{"compound": "CoNiAl2", "space_group": "P4/mmm", "system": "(110)-oriented surface, d_slab = 11.9 Å", "method": "r2SCAN", "work function [eV]": 4.86}
{"compound": "Cs2Pb2I5Br", "space_group": "I4/mmm", "method": "PBE+D3(BJ)", "remark": "doubtful: it includes the strain energy of another functional's geometry", "enthalpy of formation [eV per atom]": -1.30}
{"compound": "Mg2C2O3S3", "space_group": "C2", "system": "N incorporated on the O sublattice (3-fold site), 1 out of 9", "method": "LDA", "net spin magnetic moment per cell [μB]": 1, "highest spin moment of any atom [μB]": 0.446}
{"compound": "Mo2V2SeTe7", "space_group": "P3m1", "method": "HSE06", "highest spin moment of any atom [μB]": 1.380}
{"compound": "Mg2TiGeO6", "space_group": "R3", "method": "LDA", "enthalpy of formation [eV per atom]": -2.95}
{"compound": "2H-MoTe2", "space_group": "P63/mmc", "system": "S incorporated on the Te sublattice, 1 out of 16", "method": "optB88-vdW", "remark": "doubtful: it includes the strain energy of another functional's geometry", "ΔE_sub [eV]": -1.14}
{"compound": "In6PAs5", "space_group": "P1", "system": "neutral vacancy on the In sublattice (site 6 of 6), relative to the pure elements, supercell of 24 atoms", "method": "PET-OMat-S (machine-learned potential)", "defect formation enthalpy ΔH_f [eV]": 3.34}
{"compound": "MoAl2", "space_group": "P4/mmm", "system": "W incorporated on the Mo sublattice, 1 out of 12", "method": "PBE", "electronic density of states near the Fermi level (within about 0.4 eV) [states/eV per atom]": 0.440}
{"compound": "In3Al2P5", "space_group": "I-4m2", "method": "PET-OMAD-S (machine-learned potential)", "enthalpy of formation [eV per atom]": -0.33}
{"compound": "α-GeSe", "system": "nanosheet, thickness of 4 layers", "method": "LDA", "valence band maximum below the vacuum level [eV]": 4.77, "measured": "GeSe (orthorhombic layered, Pnma): ionisation energy = 5.48 eV (XPS)"}
{"compound": "Al2GaBNP3", "space_group": "Amm2", "system": "O incorporated on the N sublattice, 1 out of 4", "method": "r2SCAN", "remark": "doubtful", "net spin magnetic moment per cell [μB]": 0.259, "highest spin moment of any atom [μB]": 0.052}
{"compound": "InAlGa2As3Sb", "space_group": "Cm", "method": "PBEsol", "atomic volume [Å3/atom]": 25.5}
{"compound": "In2Al5GaO12", "space_group": "P1", "method": "PBE", "enthalpy of formation [eV per atom]": -2.46}
{"compound": "CrNb2CN2", "space_group": "Imm2", "method": "r2SCAN", "enthalpy of formation [eV per atom]": -0.85}
{"compound": "FeCoNi2B2", "space_group": "Fmm2", "system": "(110) surface, 5.4 Å film", "method": "PBE", "specific surface energy [J/m2]": 2.43}
{"compound": "TiNbO4", "space_group": "I-4m2", "system": "(100)-oriented surface, d_slab = 5.9 Å", "method": "PBEsol", "work function [eV]": 3.51}
{"compound": "Al4N3P", "space_group": "Pm", "system": "neutral vacancy on the Al sublattice (site 3 of 4), (001) biaxial strain ε = +1.5% (indexed on the ordered crystal's axes), 32 atoms per cell", "method": "LDA", "remark": "doubtful: the moment doesn't fit the electron count, so bands are partly filled on this k-mesh", "calculated max. energy gap near E_F [eV]": 0.410, "calculated highest occupied to lowest unoccupied eigenvalue gap [eV]": 0.000}
{"compound": "wurtzite ZnS", "space_group": "P63mc", "system": "(11-20)-oriented surface, d_slab = 5.7 Å", "method": "HSE06", "E_vac − E_CBM [eV]": 2.88, "measured": "ZnS (zincblende, F-43m): electron affinity = 3.9 eV"}
{"compound": "SiGe", "space_group": "R-3m", "system": "As incorporated on the Si sublattice, 1 out of 14", "method": "LDA", "calculated max. energy gap near E_F [eV]": 0.344, "calculated highest occupied to lowest unoccupied eigenvalue gap [eV]": 0.000, "measured": "Si0.5Ge0.5 (alloy, amorphous): optical gap = 1.43 eV (film, hydrogenated a-Si,Ge:H, about 50 at.% Ge, magnetron sputtered, Tauc plot)"}
{"compound": "Ge4P2BrCl", "system": "C incorporated on the P sublattice (site 1 of 2) in a sheet, doped with 12.5% carbon", "method": "PBEsol", "remark": "doubtful: the moment doesn't fit the electron count, so bands are partly filled on this k-mesh", "net spin magnetic moment per cell [μB]": 0.549, "highest spin moment of any atom [μB]": 0.033}
{"compound": "MgZnSc4N4F4", "space_group": "F-43m", "method": "SevenNet-0 (machine-learned potential)", "atomic volume [Å3/atom]": 13.5}
{"compound": "Pb2SnS3", "space_group": "P21/m", "system": "(010)-oriented surface, d_slab = 8.4 Å", "method": "HSE06@PBE", "E_vac − E_CBM [eV]": 3.14}
{"compound": "SrBr2", "space_group": "Pnma", "method": "PBEsol", "calculated E_g^dir [eV]": 4.070}
{"compound": "CuSe2", "space_group": "Pa-3", "method": "PBE", "electronic density of states near the Fermi level (within about 0.4 eV) [states/eV per atom]": 0.585}